* trigonal Ga3PdCo (space group P3m1, No. 156): DFT-r2SCAN shear modulus G 61 GPa, E 160 GPa
* tetragonal TiFeLaSrBN3 (space group P4/nmm, No. 129): DFT-PBEsol bulk modulus K 141 GPa
* monoclinic Pt2K4Rb5C4I5 (space group C2/m, No. 12): r2SCAN+rVV10 E_f -0.89 eV/atom
* orthorhombic AlNa4NH4 (space group Cmc21, No. 36): r2SCAN+rVV10 E_f -0.51 eV/atom
* FePd6Au (space group Fm-3m): DFT-r2SCAN magnetic moment 0.67 μ_B/atom
* orthorhombic AuCo2Ti5C5 (space group Pmma, No. 51): DFT-PBEsol bulk modulus K 226 GPa
* hexagonal ZnRbSb (space group P63/mmc, No. 194): G0W0 with spin-orbit coupling computed energy band gap 1.15 eV
* hexagonal Pt2VSb3 (space group P-6m2, No. 187): r2SCAN+rVV10 average volume per atom 20.9 Å3/atom
* tetragonal SrPbSe2O8 (space group I-4, No. 82): DFT-r2SCAN ρ_calc 5.68 g/cm^3, formation energy with respect to competing phases 10 meV/atom, atomisation energy per atom 4.14 eV/atom
* hexagonal Ni6FeB3 (space group P63mc, No. 186): DFT-PBEsol computed energy band gap 0.00 eV
* tetragonal BeV5Nb2SiB4 (space group P4/mcc, No. 124): DFT-r2SCAN magnetic moment 0.00 μ_B/atom
* monoclinic Rh2SiSe5 (space group P2/m, No. 10): r2SCAN+rVV10 average volume per atom 20.9 Å3/atom
* Mo3Si4N9 (space group P-6m2): DFT-r2SCAN E_f -1.01 eV/atom
* LaNdAcMnPO3Te (space group P4/nmm), (105) surface: DFT-r2SCAN surface energy 0.76 J m-2
* LaMn2Si2 (space group I4/mmm), (001) surface: DFT-r2SCAN surface energy 1.47 J m-2
* triclinic AgGeBr3 (space group P1, No. 1): AFQMC on cohesion (with the RPA's size correction) E_coh (AFQMC) 2.76 eV/atom, relative correlation contribution to the cohesive energy 47 %
* monoclinic SnNiSb2S6 (space group P21/c, No. 14): r2SCAN+rVV10 E_f -0.41 eV/atom
* trigonal Mn4SiB (space group P3m1, No. 156): DFT-r2SCAN largest local moment 3.63 Bohr magnetons, saturation magnetization 0.60 T, magnitude of the spin polarization at the Fermi level 1 %, energy by which FM order is favored over the best competing order -56 meV per magnetic atom
* hexagonal AlAgO2 (space group P63/mmc, No. 194): an optimally tuned hybrid with spin-orbit coupling computed energy band gap 3.60 eV; vs measured: AlAgO2 (β, cristobalite type): band gap = 2.83 eV
* trigonal Zr7O11NF9 (space group P3c1, No. 158): DFT-HSE06 E_f -3.23 eV/atom
* trigonal InCuO (space group P3, No. 143): DFT-r2SCAN E_f -0.97 eV/atom
* tetragonal AlMnCo2 (space group P4/mmm, No. 123): DFT-r2SCAN ρ_calc 7.12 g/cm^3, formation energy with respect to competing phases 45 meV/atom, atomisation energy per atom 4.39 eV/atom, total density of states (TDOS) at E_F 0.59 per eV per atom
* Lu2Cd(NO3)8 (space group I-4): DFT-HSE06 average volume per atom 18.5 Å3/atom
* rhombohedral Sr3Ge10 (space group R-3m, No. 166): r2SCAN+rVV10 magnetic moment 0.00 μ_B/atom
* trigonal ZnHfP (space group P3m1, No. 156): PET-MAD, harmonic, on a structure that the potential relaxed and DFT didn't lowest zone-center optical phonon frequency (MLIP, imaginary shown as negative) 10 cm-1, highest Γ-point phonon frequency without LO-TO splitting (machine-learning potential) 386 cm-1, lowest phonon frequency at cell-doubling wavevectors from a machine-learning potential (negative if imaginary) 5 cm-1, largest imaginary phonon frequency from a machine-learning potential (given as negative, 0 if none) 0 cm-1, highest phonon frequency from a machine-learned interatomic potential 400 cm-1, ⟨ω_ph⟩ (ML potential) 194 cm-1
* orthorhombic W3O5 (space group Cmcm, No. 63): DFT-r2SCAN (remark: the magnetic order is undecided) magnetic moment 0.00 μ_B/atom
* triclinic Nb2BiO7 (space group P-1, No. 2): r2SCAN+rVV10 magnetic moment 0.00 μ_B/atom
* monoclinic Mo5O14Cl2 (space group Cm, No. 8): DFT-r2SCAN computed energy band gap 1.88 eV
* orthorhombic Fe2Bi3SbO10 (space group Pnnm, No. 58): r2SCAN+U+rVV10 magnetic moment 0.00 μ_B/atom
* Na4WSe4S (space group P212121): DFT-r2SCAN ρ_calc 3.79 g/cm^3, formation energy with respect to competing phases 38 meV/atom, atomisation energy per atom 3.50 eV/atom
* Ga-III (space group I4/mmm), no spin: DFT-r2SCAN average volume per atom 17.8 Å3/atom; vs measured: Ga (Cmcm): volume = 18.63 Å³/atom (220 K, diffraction)
* tetragonal MnMo3(1 0 2) surface (space group P4/mmm, No. 123): DFT-r2SCAN surface energy 2.79 J m-2